SnSSe [#12], under uniaxial strain of -2% in the [010] direction by GW (G0W0@PBEsol) → computed E_g 1.10 eV; vs expt.: SnSSe (alloy, P-3m1): band gap 1.59 eV (nanostructure, diffuse reflectance)
ordered InAs₀.₇₅Sb₀.₂₅ [#8], under uniaxial strain of -1.6% in the [100] direction by DFT-PBEsol → computed E_g 0.00 eV
B1 titanium(II) oxide by DFT-HSE06 → computed E_g 0.00 eV
In2Ga2SeTe3 [Fmm2], +2.4% biaxial strain in the (001) plane by r2SCAN+rVV10 (remark: doubtful: the gap is so narrow that the bands may be crossed or inverted) → computed E_g 0.14 eV
LiWO2 [R-3m] by LDA+U → computed E_g 0.00 eV
disodium selenate [#70], under uniaxial strain of +1.6% in the [001] direction by DFT-HSE06 → computed E_g 5.24 eV
galena (lead sulphide) [#225], under uniaxial strain of -0.75% in the [001] direction by GW (G0W0@PBE) → computed E_g 0.60 eV; vs expt.: unstrained PbS (Fm-3m): band gap 0.4 eV (bulk)
TiC₃O₈ [#65] by DFT-PBEsol → computed E_g 0.81 eV
AlGaSbAs [#8] by PBE0 → computed E_g 1.25 eV
YScAl₂O₆ [#164] by PBEsol0 → computed E_g 6.29 eV
quartz-type germanium oxide by PBE0@PBE → computed E_g 6.07 eV; vs expt.: band gap 6.6 eV (hexagonal, quartz type)
Zn₃SSe₂ [#156] by GW (G0W0@PBE) → computed E_g 2.49 eV
Co₂Ni₂As₃P [#25], at 20 GPa by rev-vdW-DF2 → computed E_g 0.00 eV
Hf3ZrO8 [Pmmm] by DFT-r2SCAN → computed E_g 4.01 eV
anti-Ruddlesden-Popper Ca₄Sb₂O [#139] by HSE06@PBE → computed E_g 1.78 eV
La₂Mn₂I [#187], [11̄00]–[0001] shear strain: +1.5% by DFT-PBEsol → computed E_g 0.00 eV